## CsPtF<sub>6</sub> (R-3m)
PET-MAD-S 1.6 (machine-learned potential) results
lowest optical phonon at the zone centre (negative if imaginary): -39.63 cm⁻¹

## IBrCl<sub>2</sub> (P-1)
vdW-DF-C09 results
lowest optical phonon at the zone centre (negative if imaginary): 46.11 cm⁻¹

## MgScAg2 (P4/mmm)
PET-OMat-S (machine-learned potential) results
lowest optical phonon at the zone centre (negative if imaginary): 88.53 cm⁻¹

## Ir7Ga (Fm-3m)
PET-MAD-S 1.6 (machine-learned potential) results
lowest optical phonon at the zone centre (negative if imaginary): 58.05 cm⁻¹

## Ca<sub>5</sub>In (C2/m)
DFT (PBEsol) results
lowest optical phonon at the zone centre (negative if imaginary): 44.69 cm⁻¹

## V<sub>3</sub>NiN (Pm-3m)
BEEF-vdW results
lowest optical phonon at the zone centre (negative if imaginary): 152.4 cm⁻¹

## perovskite KZnF<sub>3</sub>, biaxially strained by +2.4% in the (110) plane, cell otherwise fixed
DFT (PBEsol) results
lowest optical phonon at the zone centre (negative if imaginary): 96.04 cm⁻¹
mean electronic relative permittivity: 2.393
long-wavelength refractive index (mean over directions): 1.547
lab value: unstrained KZnF3 (Pm-3m): electronic permittivity 2.17 (single crystal, infrared reflectivity at room temperature), refractive index 1.53 (at 589 nm)

## C<sub>13</sub>H<sub>9</sub>NSe (P2<sub>1</sub>2<sub>1</sub>2<sub>1</sub>), under an applied pressure of 4 GPa
MACE-MPA-0+D3(BJ) (machine-learned potential) results
lowest optical phonon at the zone centre (negative if imaginary): 30.93 cm⁻¹

## BaYGe<sub>2</sub> (Cmcm)
PET-OMat-S (machine-learned potential) results
lowest optical phonon at the zone centre (negative if imaginary): 61.29 cm⁻¹

## Fr<sub>2</sub>NaLiTe<sub>2</sub> (P-4m2)
PET-MAD-S 1.6 (machine-learned potential) results
lowest optical phonon at the zone centre (negative if imaginary): 31.10 cm⁻¹

## C<sub>14</sub>H<sub>10</sub> (P2<sub>1</sub>), under an applied pressure of 2 GPa
r2SCAN+D3(BJ) results
lowest optical phonon at the zone centre (negative if imaginary): 38.27 cm⁻¹

## Pb<sub>2</sub>Bi<sub>2</sub>S<sub>7</sub> (Imma)
MACE-MPA-0 (machine-learned potential) results
lowest optical phonon at the zone centre (negative if imaginary): -109.1 cm⁻¹